{"formula": "monoclinic tin selenohypodiphosphate", "sg": "P2_1/c", "xc": "HSEsol", "enthalpy of formation [eV per atom]": -0.29}
{"formula": "thenardite-type cadmium orthosilicate", "observed": "a = 6.011 Å (single crystal, single-crystal X-ray diffraction, on the paper's own axes)", "xc": "PBE", "cell length a [Å]": 6.106, "cell length b [Å]": 10.017, "cell length c [Å]": 11.934}
{"formula": "LaPdBi", "sg": "F-43m", "xc": "revPBE", "enthalpy of formation [eV per atom]": -0.98}
{"formula": "monoclinic NaSmP2S6", "sg": "P2_1/c", "xc": "HSEsol", "remark": "4f levels left out", "theoretical lowest direct bandgap [eV]": 3.85}
{"formula": "orthorhombic Cs2Cd3Te4", "sg": "Ibam", "observed": "band gap = 2.45 eV (single crystal, direct, undoped)", "xc": "rev-vdW-DF2", "theoretical lowest direct bandgap [eV]": 1.50}
{"formula": "NaMgF3", "sg": "Pnma", "observed": "a = 5.503 Å (291 K, X-ray powder diffraction, on the paper's own axes)", "xc": "B3LYP", "cell length a [Å]": 5.528, "cell length b [Å]": 7.700, "cell length c [Å]": 5.370}
{"formula": "orthorhombic antimony selenoiodide", "sg": "Pnma", "case": "r2SCAN+rVV10 optimized structure", "xc": "PBEsol-1/2", "theoretical lowest direct bandgap [eV]": 2.36}
{"formula": "orthorhombic barium orthosilicate", "sg": "Pnma", "case": "using the r²SCAN-relaxed structure", "xc": "QSGW with the vertex", "theoretical lowest direct bandgap [eV]": 8.77}
{"formula": "calcite-type cadmium carbonate", "observed": "formation enthalpy = -750.6 kJ/mol (otavite, 298 K)", "xc": "LDA", "enthalpy of formation [eV per atom]": -1.61}
{"formula": "1T-titanium ditelluride", "observed": "volume = 26.76 Å³/atom (diffraction)", "xc": "r2SCAN", "mean atomic volume [A^3/atom]": 28.8}
{"formula": "tetragonal tungsten oxytetrachloride", "sg": "I4", "observed": "volume = 23.94 Å³/atom (diffraction)", "xc": "LDA", "mean atomic volume [A^3/atom]": 21.2}
{"formula": "chiolite (Na5Al3F14)", "observed": "formation enthalpy = -7580 kJ/mol (298 K, thermochemical tables)", "xc": "rev-vdW-DF2", "enthalpy of formation [eV per atom]": -3.36}
{"formula": "K4Nb2S11", "sg": "Pca21", "observed": "a = 13.107, b = 7.471, c = 17.966 Å (293 K, diffraction, on the paper's own axes)", "xc": "r2SCANh", "cell length a [Å]": 13.268, "cell length b [Å]": 7.486, "cell length c [Å]": 18.085}
{"formula": "monoclinic Bi7O5F11", "sg": "C2", "case": "using the r²SCAN-relaxed structure", "observed": "band gap = 4.05 eV (UV-vis diffuse reflectance)", "xc": "G0W0@r2SCAN, plus r2SCAN's shift by spin-orbit coupling", "theoretical lowest direct bandgap [eV]": 5.49}
{"formula": "Cr3B4", "sg": "Immm", "observed": "formation enthalpy = -281.2 kJ/mol (orthorhombic, 298 K)", "xc": "MACE-MPA-0 (a learned potential that was trained on PBE), at its own relaxed structure and not DFT's", "enthalpy of formation [eV per atom]": -0.47}
{"formula": "triclinic AgBiP2S6", "sg": "P-1", "observed": "volume = 21.67 Å³/atom (293 K, diffraction)", "xc": "PBE+D3", "mean atomic volume [A^3/atom]": 21.3}